Measurements on unstrained UBiTe (P4/nmm) find a saturation moment per atom of 0.7333 μB (single crystal, along c, 2 K, VSM magnetisation against field). According to PBEsol+SOC, UBiTe in P4/nmm (+2% biaxial strain in the (001) plane) has a net magnetic moment μ of 0.7 μB per atom. According to DFT (LDA), VAu5As in P4/mmm (remark: not the ground state) has a net magnetic moment μ of 0.3 μB per atom.